Calculated properties

* chalcopyrite MgGeAs2, substitutional silver impurity at the germanium site (Ag(Ge)), sublattice concentration 1/8: r2SCAN lattice constant a 5.956 Å, lattice constant c 11.20 Å, mean distance from the doped site to its 4 nearest neighbours 2.546 Å, change in volume per atom 0.715 %
* RbLiZnO2 (I-4m2), (100) surface, 7.0 Å film: HISS computed band gap 3.78 eV
* PbTe3 (P4/nmm, no. 129), (100) facet, slab thickness = 6.7 Å: HSE06 (remark: doubtful) density of states within about 0.2 eV of the Fermi level 0.253 states/eV per atom
* TaTi2O6 (P4_2/mnm, no. 136): PBEsol density of states within about 0.4 eV of the Fermi level 0.508 states/eV per atom, spin polarisation near the Fermi level 31.39 %, largest spin moment on one atom 0.259 μB
* Hf3Ti9Ga4N2 (Fmmm, no. 69): r2SCAN volume 15.7 Å³ per atom
* LiCdInSe3 (Cm), (010) surface, 6.3 Å film: r2SCAN electron affinity 3.97 eV
* tetragonal TlS (I4/mcm, no. 140), substitutional cadmium impurity at the thallium site (Cd(Tl)) (4-fold site), sublattice concentration 1/16: r2SCAN substitution energy -0.23 eV
* BaZnP (C2/m, no. 12), (110) facet, slab thickness = 11.7 Å: r2SCAN+SOC ionization potential 2.67 eV
* CsRbTe3 (Cc, no. 9), substitutional arsenic impurity at the tellurium site (As(Te)) (5-fold site), sublattice concentration 1/18: PBEsol net spin moment of the cell 1 μB, largest spin moment on one atom 0.285 μB
* Sc5Fe (C2/m, no. 12), (100) facet, slab thickness = 10.2 Å: r2SCAN mean distance to the nearest neighbour 2.746 Å, distance between the film's outermost nuclei 8.268 Å, shortest distance between two atoms 2.607 Å
* AuPS2 (Pm, no. 6): HSE06+D3 lattice constant a 5.495 Å, lattice constant b 3.215 Å, lattice constant c 5.540 Å, density 5.276 g/cm³, mean distance to the nearest neighbour 2.102 Å, β of the conventional cell 110.1 °
* RuIr5Ga4 (P4/mmm, no. 123), (101) facet, slab thickness = 11.2 Å: r2SCAN surface energy 2.04 J/m²
* La2Ir4ZnGe3 (P-4m2, no. 115), neutral nitrogen interstitial (N(i)), 30-site supercell, all Δμ = 0 relative to the elemental phases: vdW-DF3-opt2 (remark: doubtful: it includes the strain energy of another functional's geometry) defect formation energy 0.63 eV
* Ba2CoGe2O7 (P-421m): vdW-DF2 largest spin moment on one atom 2.530 μB [experiment: ordered moment = 2.7 μB (melilite type, orthorhombic Cmm2 description, single crystal, for Co, 4 K, spherical neutron polarimetry)]
* CsK3Te2Cl8I4 (P-4m2): RS-DDH computed band gap 3.22 eV
* YLuCl5F (I4mm, no. 107): HSE06@PBE computed band gap 5.52 eV
* Ag4CuAl3 (P2/m, no. 10), (110) facet, slab thickness = 9.8 Å: HSEsol (remark: doubtful: it includes the strain energy of another functional's geometry) surface energy 0.96 J/m²
* ZrNiCu4 (F-43m), neutral Ni-on-Cu antisite, 24-atom cell, from the pure elements: SevenNet-0 (machine-learned potential) defect formation energy -0.39 eV
* Ta6AlGe (Pm-3), Si substituting for Al, 1 in 4: r2SCAN+rVV10 density of states within about 0.4 eV of the Fermi level 0.959 states/eV per atom
* TiRuP (P-62m, no. 189), (10-10) facet, slab thickness = 16.1 Å: HSE06 density of states within about 0.2 eV of the Fermi level 0.439 states/eV per atom
* Sc4Al3N7 (R3m, no. 160), substitutional carbon impurity at the nitrogen site (C(N)) (site 2 of 7), 4.76% C doping: HSE06 computed widest gap near the Fermi level 1.048 eV, computed gap between filled and empty levels 0.000 eV
* c-Zr3N4, substitutional cobalt impurity at the zirconium site (Co(Zr)), sublattice concentration 1/12: PBEsol computed gap between filled and empty levels 0.000 eV
* Ca2Ge3O8 (C2/m, no. 12): HSE06 volume 11.6 Å³ per atom
* SrPd4Si2 (P4_2/mnm, no. 136), (001) facet, slab thickness = 3.8 Å: HSE06 work function 3.63 eV
* Al2S3 (C2/m, no. 12), (100) facet, slab thickness = 22.3 Å: TM ionization potential 6.23 eV
* NpO2 (Fm-3m), (110) surface, 3.8 Å film: HSE06 ionization potential 4.62 eV
* MnCrAlO4 spinel (Imma, no. 74): DD-r2SCANH computed widest gap near the Fermi level 4.276 eV, computed gap between filled and empty levels 4.276 eV, largest spin moment on one atom 4.243 μB
* Y2RuIr3Si4 (C222, no. 21), substitutional antimony impurity at the silicon site (Sb(Si)) (site 2 of 3), sublattice concentration 1/12: r2SCAN+SOC density of states within about 0.4 eV of the Fermi level 0.425 states/eV per atom
* La6Cu3Zn10In2Ga9 (P2, no. 3), two solute atoms far from each other: r2SCAN lattice constant a 6.118 Å, lattice constant b 10.60 Å, lattice constant c 9.650 Å, shortest distance between the two In atoms 6.399 Å
* BaBi3 (Pm-3m, no. 221), substitutional antimony impurity at the bismuth site (Sb(Bi)), sublattice concentration 1/24: PBEsol substitution energy 0.07 eV
* BaCu2Al (Pmmn, no. 59), (010) facet, slab thickness = 6.9 Å: HSE06 work function 3.36 eV
* Ga3Al4P2As5 (R3m, no. 160), substitutional tin impurity at the arsenic site (Sn(As)) (site 1 of 5), sublattice concentration 1/15: PET-OMat-S+D3(BJ) (machine-learned potential) substitution energy 1.52 eV